(0 0 1) theta-Al$_{2}$O$_{3}$ surface, 11.0 Å thick film | DFT (PBE) | calculated minimum direct energy gap 2.746 eV; vs experiment: bulk Al2O3 (α, R-3c): band gap 8.7 eV (single crystal)
ScSbSe$_{2}$Te (R3m, #160) | optB88-vdW | calculated minimum direct energy gap 1.177 eV
(10$\bar{1}$0) 2H-GaCuO$_{2}$ surface, 10.2 Å thick film | B3LYP+D4 | calculated minimum direct energy gap 3.189 eV; vs experiment: bulk GaCuO2 (Pna21): band gap 1.47 eV (powder, diffuse reflectance absorption edge)
(11$\bar{2}$0) MgGeN$_{2}$ surface (P3m1, #156), 9.6 Å thick film | HSE06+D3(BJ) | calculated minimum direct energy gap 1.973 eV; vs experiment: MgGeN2 (Pna21): band gap 4.28 eV (film, optical transmittance)
PbSnBa$_{2}$O$_{6}$, (100)-cut slab, thickness ≈ 9 Å, S substituted for the outermost O | HSEsol | calculated minimum direct energy gap 1.072 eV
(1 1 0) cristobalite-like GeSe$_{2}$ surface (I$\bar{4}$2d, #122), 8.1 Å thick film | DFT (PBE) | calculated minimum direct energy gap 1.470 eV; vs experiment: bulk GeSe2 (P21/c): band gap 2.5 eV (crystalline)
(1 1 0) rutile TiO$_{2}$ surface, 9.7 Å thick film | HSE03 | calculated minimum direct energy gap 2.643 eV; vs experiment: bulk TiO2 (rutile, P42/mnm): smallest direct gap 3.2 eV
ordered Hf$_{0.5}$Zr$_{0.5}$O$_{2}$ (I$\bar{4}$m2, #119) | HSE06@PBE | calculated minimum direct energy gap 6.279 eV
In5P3Sb2 (I-4m2) | r2SCANh | calculated minimum direct energy gap 0.696 eV
GaIn$_{2}$As$_{3}$ (P3m1, #156) | HSEsol | calculated minimum direct energy gap 0.348 eV
MoSeTe (R3m) | DFT (LDA) | calculated minimum direct energy gap 1.276 eV
HgSO4 (Pmn21) | HSEsol | calculated minimum direct energy gap 3.671 eV
(0 1 0) B$_{4}$N$_{3}$P surface (Cm, #8), 6.8 Å thick film | LAK | calculated minimum direct energy gap 2.416 eV
orthorhombic ZnSiN2 (Pna21), (010) surface, 15.8 Å film | HSE06@PBE | calculated minimum direct energy gap 4.152 eV
ordered Cs$_{0.5}$Rb$_{0.5}$H (R$\bar{3}$m, #166) | hybrid DFT (HSE06) | calculated minimum direct energy gap 3.382 eV
(1 0 0) α-cristobalite SiO$_{2}$ surface, 7.6 Å thick film | MS2 | calculated minimum direct energy gap 6.134 eV; vs experiment: bulk SiO2 (P42/mnm): optical gap 8.75 eV (single crystal, 290 K, optical absorption threshold)